DFT results

1. L21 ZrRu2Sn, In substitutional on Sn, on 1 of 8 sublattice sites: r²SCAN lattice parameter a 6.436 Å, average distance from the impurity site to the 8 nearest atoms 2.804 Å, ΔV_atom/V_atom 0.099 %
2. NiCu, (001) film, about 12 Å thick, with Ru for the outermost Cu: r²SCAN magnetic moment per atom 0.60 Bohr magnetons per atom
3. Ti2In5 [P4/mbm, no. 127]: v2-sregTM theoretical E_g 0.00 eV [lab value: band gap 0 eV (metallic, no gap)]
4. Ga2AlN2As [Imm2, no. 44], In substitutional on Al, on 1 of 5 sublattice sites: HISS density of states N(E) averaged over approximately E_F ± 0.4 eV 0.031 states/eV per atom
5. La8Co3Pd [R-3m, no. 166]: SOGGA theoretical E_g 0.00 eV
6. MoPt2Ge3 [Pmc2_1, no. 26], (0 1 0) facet, slab thickness = 9.3 Å: r²SCAN average nearest-neighbor distance ⟨d_NN⟩ 2.507 Å, slab thickness between the outermost nuclei 8.103 Å, minimum nearest-neighbour distance 2.467 Å
7. Sr3CaGe2S8 [C2, no. 5]: PET-OMat-S (machine-learned potential) formation enthalpy -1.39 eV atom⁻¹
8. hcp tin, (11-20) facet, slab thickness = 11.8 Å: r²SCAN E_surf 0.32 J m⁻² [lab value: Sn (I41/amd): mean surface energy 0.673 J/m² (at melting point, in vacuum, zero creep)]